DFT results

PET-OMat-S (machine-learned potential) gives Hf2TiMoC4 in C2/m a V/N of 11.3 A^3/atom. PBE gives RbNaO6 in I222 a V/N of 16.7 A^3/atom. GFN1-xTB (tight binding) predicts that Al₃In₂P₅ in Imm2 has a V/N of 23.3 A^3/atom. LDA gives LaNaO₂ in R-3m a V/N of 15.3 A^3/atom. r²SCAN predicts that AlSb in F-43m has a V/N of 29.6 A^3/atom. Measurements on it find a volume of 28.86 Å³/atom (diffraction). GFN1-xTB (tight binding) predicts that Bi2Te3 in R-3m has a V/N of 30.6 A^3/atom. As measured, it has a volume of 33.95 Å³/atom (diffraction). Stillinger-Weber (force field) predicts that CdZnTe2 in R3m has a V/N of 31.0 A^3/atom. PET-OMat-S+D3(BJ) (machine-learned potential) predicts that Ga₂InAl₃As₆ in P1 has a V/N of 23.7 A^3/atom. PET-OMAD-S (machine-learned potential) gives ZrHfC₂ in P4/nmm a V/N of 12.5 A^3/atom. r²SCAN gives Cd₃ZnTeSe₂S in Cm a V/N of 27.8 A^3/atom. PBE gives VNb₂ScB₄ in Amm2 a V/N of 11.2 A^3/atom. GFN1-xTB (tight binding) gives PbSn₂GeSi₈ in Cm a V/N of 25.1 A^3/atom.